TbB3O6 (C2/c): calculated and measured properties

Volume: calculated: DFT (r2SCAN) 9.59 Å³/atom; r²SCAN+rVV10 9.5 Å³/atom | expt.: 9.72 Å³/atom (293 K, diffraction)